DFT results

compound & space group & case & method & remark & calculated minimum direct energy gap [eV] & observed \\
\hline
GeSiO4 & Cmmm & (100) surface, 6.1 Å film & PBE0@PBE & - & 6.052 & - \\
LiAsSe2 & C2/m & (110) surface, 10.8 Å film & HSE06@PBE & doubtful: the cells may differ in a second way, such as a distortion that only some of them made, so their differences needn't come from the stated change & 0.662 & bulk LiAsSe2 (Cc): band gap 1.11 eV (powder) \\
boron antimonide & - & (110) slab, thickness: approx. 8 Å & r2SCAN & - & 1.124 & - \\
K2S & Fm-3m & (111) surface, 12.7 Å film & HSE06@PBE & - & 3.057 & - \\
cubic HAlO2(001) surface & Pa-3, no. 205 & 9.5 Å thick & PBE & - & 4.309 & - \\
Lu4S5O & C2 & (100) surface, 9.8 Å film & HSE06+D3(BJ) & - & 3.829 & - \\
1T-hafnium diselenide & P-3m1, no. 164 & 2D sheet, 1 monolayer & HSE06@PBE & - & 2.447 & bulk HfSe2 (1T, P-3m1): smallest direct gap 2.02 eV (reflectivity) \\
rhombohedral Al3In2As5 & R3m, no. 160 & - & r2SCAN & - & 1.101 & - \\
CdCl2 & R-3m & sheet, 1 layer & LDA (VWN) & - & 3.714 & bulk CdCl2 (R-3m): band gap 6.4 eV (single crystal, near-normal-incidence reflectance) \\
monoclinic Ga2S3 & Cc & (010) surface, 6.6 Å film & PBEsol & - & 2.007 & bulk Ga2S3 (α, monoclinic, Cc): optical gap 3.44 eV \\
tetragonal LaTeF & P4/nmm, no. 129 & - & LDA & - & 0.439 & - \\
InGaSb2 & P3m1 & (11-20) surface, 4.5 Å film & PBEsol & - & 1.255 & bulk Ga0.5In0.5Sb (alloy, F-43m): band gap 0.34 eV \\
trigonal WSeTe & P-3m1, no. 164 & 2D sheet, 1 monolayer & LDA & - & 1.500 & - \\
trigonal AlGaN2(11-20) surface & P3m1, no. 156 & 9.4 Å thick & HSE06 & - & 3.614 & - \\
B1 magnesia(001) surface & - & 12.7 Å thick & PBE & - & 3.603 & bulk MgO (rocksalt, Fm-3m): band gap 7.5 eV (approximate value) \\
β-silicon nitride & P63/m, no. 176 & - & WC & - & 4.260 & Si3N4 (Fd-3m): band gap 5.05 eV \\
chalcopyrite lithium indium selenide(110) surface & - & 8.4 Å thick & LDA & - & 1.740 & bulk LiInSe2 (Pna21): band gap 2.83 eV (300 K, UV-vis-NIR transmission) \\
orthorhombic boron nitride & Fmm2, no. 42 & 2D sheet, 2 monolayers & LDA & - & 4.237 & BN (hexagonal (layered), P63/mmc): smallest direct gap 6.42 eV (film, 300 K, photocurrent excitation spectroscopy) \\
cubic NaKSe(110) surface & F-43m, no. 216 & 7.7 Å thick & r2SCAN & - & 2.330 & - \\
orthorhombic cadmium antimonide & Pbca, no. 61 & - & r2SCAN & - & 0.571 & - \\
orthorhombic Zn3SO2(110) surface & Cmc21, no. 36 & 15.3 Å thick & HSE06@PBE & - & 3.074 & - \\
wurtzite SiGe(10-10) surface & P63mc, no. 186 & 16.9 Å slab, dangling bonds saturated with H & HSE06@PBE & doubtful: differences from other cells or methods may come from unequal k-meshes, smearings or other settings & 1.256 & - \\
CdHgSe2 & P3m1 & (11-20) surface, 8.8 Å film & HSE06 & - & 1.824 & - \\
anatase TiO2 & I41/amd & - & PBEsol+U & - & 2.710 & smallest direct gap 3.98 eV (anatase, experiment quoted from earlier work) \\
Mg4SiGe & R-3m & (11-20) surface, 4.5 Å film & PBEsol & - & 0.391 & - \\
monoclinic lanthanum tantalate(001) surface & C2/m, no. 12 & 14.2 Å thick & revPBE & - & 3.832 & - \\
monoclinic BiSbTe3 & P21/m, no. 11 & 2D sheet, 2 monolayers & HSE06@PBE & - & 0.748 & - \\
Cd2HgSTe2 & Imm2 & - & HSE06@PBE & - & 0.787 & - \\
monoclinic GaAl3P4 & Cm, no. 8 & - & PBEsol & - & 1.611 & - \\
CuPt-type AlInP2(11-20) surface & - & 8.0 Å thick & HSE06@PBE & - & 2.456 & Al0.5In0.5P (alloy, F-43m): smallest direct gap 2.61 eV (film, 6e+17 carriers per cm³, p-type cladding layer in laser structure, photoreflectance) \\
orthorhombic SnGeS2 & Pmc21, no. 26 & 2D sheet, 4 monolayers & HSE06@PBE & - & 1.379 & - \\
trigonal Ga2SeS & P-3m1, no. 164 & 2D sheet, 2 monolayers & PBE+D3(BJ) & - & 1.818 & - \\